When C2H8N2 (P21/c) is measured, a = 5.102, b = 7.197, c = 5.535 Å (274 K, X-ray diffraction, on the paper's own axes).
Q: What does HSE06+D3 give for C2H8N2 [P21/c] (at 3 GPa)?
A: The a is 4.710 angstrom, the lattice parameter b is 4.837 angstrom, the c-axis lattice parameter is 6.735 angstrom, the ρ_calc is 1.374 g/cc, the average distance from each atom to its closest neighbor is 1.054 angstrom and the shortest center-to-vertex distance in the C coordination polyhedron is 1.091 angstrom.

Q: What does GW (G0W0@r2SCAN) give for C5H6N2O5 [P-1] (at 4 GPa)?
A: The theoretical lowest direct bandgap is 4.875 eV.

Task: estimate the rev-vdW-DF2 result for monoclinic BiSb3As4S4 [Cm].
Answer: theoretical energy gap 0.00 eV

Task: estimate the LAK result for hexagonal Ni5Mo [P-62m] (at 15 GPa).
Answer: density of states N(E) averaged over approximately EF ± 0.2 eV 1.033 states/eV per atom

Q: What does r2SCAN+D3(BJ) give for anti-CdCl2-type dicesium oxide (+3% biaxial strain parallel to (0001)) (remark: doubtful: it relaxed to a cell whose proportions differ from the given one's by over 8%)?
A: The E_strain is 4.217 meV atom⁻¹ and the mean biaxial stress (tension positive) is 0.666 GPa.

Task: estimate the SCAN result for cubic CoCa3O6 [Fm-3m].
Answer: net magnetization 0.30 Bohr magnetons per atom

Q: What does DFT (PBEsol) give for ZrRuFeSi [F-43m]?
A: The bulk elastic modulus is 229 GPa.

Q: What does r2SCAN-L give for tetragonal PtCo2Fe [P4/mmm] (remark: doubtful: it includes the strain energy of another functional's geometry)?
A: The ΔHf is -0.08 eV per atom.

Q: What does PBEsol+DMFT give for tetragonal Au2VTa5 [P-4m2]?
A: The maximum PM-phase persistent d-shell moment is 1.131 μB, the maximum instantaneous local moment of a d shell is 2.130 μB and the quasiparticle mass enhancement 1/Z is 1.446.

Task: estimate the vdW-DF-C09 result for tetragonal AgLa3N3 [P4/mmm].
Answer: density of states N(E) averaged over approximately EF ± 0.2 eV 0.318 states/eV per atom

Task: estimate the AM05 result for monoclinic Ni3Pd3Fe2 [Pm] (+1.5% (001) biaxial strain, out-of-plane dimension fixed).
Answer: density of states N(E) averaged over approximately EF ± 0.2 eV 1.090 states/eV per atom, spin polarization near the Fermi level -67.59 % and largest atomic spin magnetic moment 2.842 μB

Q: What does DFT (PBEsol) give for hexagonal PbSiTeO6 [P-6c2]?
A: The direction-averaged hole mass mh (harmonic mean) is 0.705 mₑ, the arithmetic mean of the Voigt and Reuss shear moduli is 51.63 GPa, the E_VRH is 135.5 GPa, the C11 is 259.8 GPa and the C12 is 126.4 GPa.

Q: What does PET-MAD-S 1.6 (machine-learned potential) give for monoclinic ZnAg2SiS2Te2 [C2]?
A: The bulk elastic modulus is 51 GPa.

Task: estimate the DFT (PBEsol) result for tetragonal CuNa5N2 [I4/mmm] (-0.5% [001] uniaxial strain).
Answer: theoretical energy gap 0.00 eV

Q: What does DFT (PBEsol) give for trigonal ordered CaAuAs0.5Sb0.5 [P3m1] (+1% biaxial strain parallel to (0001))?
A: The density of states N(E) averaged over approximately EF ± 0.2 eV is 0.064 states/eV per atom, the E_strain is 2.259 meV atom⁻¹ and the mean biaxial stress (tension positive) is 1.558 GPa.

Task: estimate the DFT (PBEsol) result for tetragonal InYOS2 [P4/nmm].
Answer: lowest ω_opt(Γ) (< 0 if imaginary) 26.89 cm⁻¹

Experiment gives unstrained CrSi2 (P6222) a smallest direct gap of 0.67 eV (optical absorption).
Task: estimate the GW (G0W0@PBE) result for C40 chromium disilicide [P6222] (-0.5% [0001] uniaxial strain).
Answer: theoretical lowest direct bandgap 0.681 eV

Q: What does PET-OMat-S (machine-learned potential) give for hexagonal Cu3Ta [P-6m2]?
A: The arithmetic mean of the Voigt and Reuss shear moduli is 22.10 GPa, the E_VRH is 62.83 GPa, the C11 is 149.1 GPa, the C12 is 138.1 GPa, the C13 is 98.95 GPa and the C33 is 237.8 GPa.

Q: What does WC give for hexagonal AuCaSb [P63mc] (+1.6% biaxial strain parallel to (10-10))?
A: The density of states N(E) averaged over approximately EF ± 0.2 eV is 0.046 states/eV per atom, the E_strain is 3.619 meV atom⁻¹ and the mean biaxial stress (tension positive) is 1.474 GPa.

Task: estimate the HSE06 hybrid DFT result for orthorhombic In7N2PAs4 [Imm2] (at 1.5 GPa).
Answer: theoretical energy gap 0.00 eV

Task: estimate the HSE06 hybrid DFT result for TiNiCu4Al2 [Pmmm] (+2% biaxial strain in the (010) plane, other dimensions held).
Answer: density of states N(E) averaged over approximately EF ± 0.2 eV 0.416 states/eV per atom

Task: estimate the WC result for FePt2Ga [I4/mmm] (+1% uniaxial strain along [001]).
Answer: atomic volume 14.1 Å³ per atom

Task: estimate the B3LYP result for monoclinic ordered CuIn0.5Ga0.5SeTe [C2].
Answer: theoretical energy gap 1.19 eV

Q: What does rVV10 give for C6H6In2Cl2Se4 [P-1] (at 1 GPa)?
A: The atomic volume is 16.8 Å³ per atom.